formula  space group  case  method  mean atomic volume [A^3/atom]  experiment
Mn₃Si  #223  P = 2 GPa  SevenNet-0 (machine-learned potential)  11  Mn3Si (Fm-3m) at ambient pressure: volume 11.67 Å³/atom (diffraction)